Computed values

Within DFT-HSE06, Sn$_{6}$Ge$_{5}$Si [P3m1, no. 156] (remark: doubtful: it includes the strain energy of another functional's geometry) is found to have an enthalpy of formation of 0.13 eV per atom. zinc-blende CdSe [F$\bar{4}$3m, no. 216] (+0.8% biaxial strain in the (110) plane) was studied in mBEEF, where its effective mass of electrons equals 0.11 m0. Experimentally, CdSe (F-43m) has an electron mass of 0.119 m_e (film, doped, 10.5 nm, 4.2 K, cyclotron resonance). Within SevenNet-0 (machine-learned potential), ScAsSb [P4/nmm, no. 129] is found to have a cell volume per atom of 22.3 Å³ per atom. Within DFT-PBEsol, ordered Sn$_{0.5}$Ge$_{0.5}$S$_{0.5}$Te$_{0.5}$ [Pm, no. 6] (+3% uniaxial strain along [010], other dimensions held) (remark: doubtful) is found to have an effective mass of electrons of 0.24 m0. W$_{3}$Co [Fm$\bar{3}$m, no. 225] was studied in EAM (force field), where its cell volume per atom equals 15.2 Å³ per atom. CsH [Pm$\bar{3}$m, no. 221] (+1% biaxial strain in the (111) plane) was studied in WC, where its calculated band gap E$_{g}$ equals 2.54 eV. Experiment gives CsH (Fm-3m) a band gap of 4.4 eV (at zero pressure). RuZrTi$_{2}$N$_{4}$ [P$\bar{6}$m2, no. 187] (at 9 GPa) was studied in r²SCAN+SOC, where its density of states within about 0.2 eV of the Fermi energy equals 0.688 states/eV per atom. Pt$_{2}$Fe [I4$_{1}$/amd, no. 141] (spins alternating (110) planes) was studied in DFT-HSE06, where its cell volume per atom equals 14.7 Å³ per atom. Within DFT-r2SCAN, Sc$_{3}$AsS$_{3}$ [Cm, no. 8] is found to have a strong optical absorption onset E$_{onset}$ at 10 μm⁻¹ of 2.751 eV, a reflectivity at 589 nm of 23.00 %, a refractive index n (λ = 589 nm) of 2.843, a 589 nm extinction coefficient of 0.007, a refractive index n (λ = 193 nm) of 1.361 and a 193 nm extinction coefficient of 1.296. Within SevenNet-l3i5 (machine-learned potential), CoPt2Cu3 [Pmmm] is found to have an enthalpy of formation of -0.09 eV per atom. chalcopyrite CdGeP$_{2}$ [I$\bar{4}$2d, no. 122] (+0.8% biaxial strain in the (110) plane) was studied in HLE17, where its calculated band gap E$_{g}$ equals 1.05 eV. Experimentally, unstrained CdGeP2 (chalcopyrite, I-42d) has a band gap of 1.72 eV (298 K, direct). In$_{2}$Cu$_{4}$TiSc [P4/mmm, no. 123] (P4/mmm order with 33% unlike pairs) was studied in DFT-PBEsol, where its cell volume per atom equals 15.7 Å³ per atom. Pb$_{5}$Mg$_{2}$S$_{5}$Se$_{2}$ [Cm, no. 8] (-3% uniaxial strain along [010], other dimensions held) was studied in DFT-r2SCAN, where its m$_{h}$* (harmonic average over directions) equals 0.290 m0, its strain energy equals 7.031 meV per atom and its uniaxial stress (+ tensile, − compressive) equals -3.037 GPa. Within DFT-r2SCAN, Ag$_{3}$PdLa$_{4}$ [Pmm2, no. 25] (+0.75% biaxial strain in the (001) plane) is found to have an a-axis lattice constant of 4.070 Å, a unit cell dimension b of 4.930 Å, a c lattice constant of 11.22 Å, a calculated density of 7.269 g/cm³, a mean nearest-neighbor separation of 3.059 Å and a shortest La nearest-neighbour distance of 3.012 Å. Al$_{2}$Ru$_{5}$Ti$_{3}$ [P4/mmm, no. 123] (on the lattice of Ti3Co5Al2) was studied in DFT-r2SCAN (remark: doubtful), where its density of states within about 0.2 eV of the Fermi energy equals 0.376 states/eV per atom. InTlF$_{6}$ [R$\bar{3}$, no. 148] was studied in DFT-r2SCAN, where its effective mass of electrons equals 0.53 m0. Within DFT-PBEsol, ordered RbAlSe$_{1.5}$S$_{0.5}$ [Pm, no. 6] is found to have an enthalpy of formation of -1.15 eV per atom. AlB$_{2}$NSb$_{2}$ [P3m1, no. 156] was studied in LDA+SOC, where its density of states within about 0.2 eV of the Fermi energy equals 0.082 states/eV per atom. RhFe$_{3}$ [Fm$\bar{3}$m, no. 225] was studied in v2-sregTM, where its magnetic moment per atom equals 2.31 μB per atom. When Fe0.75Rh0.25 (alloy) is measured, the saturation moment per atom is 2.39 μB (0 K). NaCu3Se2 [R-3m] was studied in DFT-r2SCAN, where its enthalpy of formation equals -0.38 eV per atom. Within PET-OMat-S (machine-learned potential), Co$_{4}$Ag [I4/m, no. 87] is found to have a cell volume per atom of 12.3 Å³ per atom. Within PET-MAD-S 1.6 (machine-learned potential), Al$_{6}$Cu$_{3}$Ru [P3m1, no. 156] (+1.2% shear strain between [1-100] and [0001]) is found to have a strain energy of 0.505 meV per atom and a σ$_{shear}$ of 0.887 GPa. Within DFT-PBEsol, AgCuCl6 [R-3] is found to have a density of states within about 0.2 eV of the Fermi energy of 0.793 states/eV per atom. Within DFT (LDA), CuPd$_{8}$ [I4/mmm, no. 139] is found to have a density of states within about 0.2 eV of the Fermi energy of 1.655 states/eV per atom.